Simulation summary

Compound & Space group & System & Functional & Remark & Result & experiment \\
\hline
K3Ca2Cl7 & I4/mmm & - & mBJ & - & calculated E$_{g}$ 6.7 eV & - \\
titanium tribromide & - & 2D sheet, +1.5% uniaxial strain along a shortest lattice vector, other dimensions held & PBEsol & - & net magnetization 0.2 Bohr magnetons per atom & - \\
CN$_{2}$RuTa$_{2}$ & Cm, #8 & - & LDA & - & average DOS within approximately ±0.2 eV of the Fermi level 0.305 states/eV per atom & - \\
HfPt2NiSi4 & Pm & - & PBEsol & - & average DOS within approximately ±0.2 eV of the Fermi level 0.429 states/eV per atom & - \\
cubic rubidium germanium iodide & - & - & GW (G0W0@PBE) & - & calculated smallest direct gap 0.753 eV & - \\
Ba$_{2}$CoF$_{10}$Mg$_{2}$ & C2/m, #12 & - & PBE+U & - & largest local magnetic moment (spin contribution) 2.790 μB & - \\
Al$_{2}$As$_{3}$B & P3m1, #156 & - & LDA & - & calculated smallest direct gap 0.384 eV & - \\
ordered Ga$_{0.8}$Al$_{0.2}$Bi & I$\bar{4}$ & - & PBE & doubtful & average DOS within approximately ±0.2 eV of the Fermi level 0.053 states/eV per atom & - \\
θ-aluminum oxide & C2/m, #12 & at 2.5 GPa & PBEsol & - & unit cell dimension a 11.79 angstrom; cell length b 2.919 angstrom; c 5.638 angstrom; crystal density 3.600 g/cm^3; mean nearest-neighbor separation 1.793 angstrom; shortest O–X distance (X in the first shell) 1.764 angstrom & Al2O3 (C2/m): a = 11.86, c = 5.63 Å (powder, X-ray diffraction, on the paper's own axes); Al2O3 (θ, C2/m) at ambient pressure: density = 3.69 g/cm³ \\
H$_{6}$HfSr & R-3m, #166 & - & PBE & - & volume per atom 8 A^3/atom & - \\
BrGe$_{2}$IP$_{2}$Sn$_{2}$ & - & 2D sheet & r²SCAN+D3(BJ) & doubtful & ionization energy 5.4 eV & - \\
TiAl & P4/nmm & +3% uniaxial strain along [110], other dimensions held & PBEsol & - & mean nearest-neighbor separation 2.753 angstrom; shortest Ti–X distance (X in the first shell) 2.753 angstrom; longest Ti–neighbour distance in the first coordination sphere 2.973 angstrom & - \\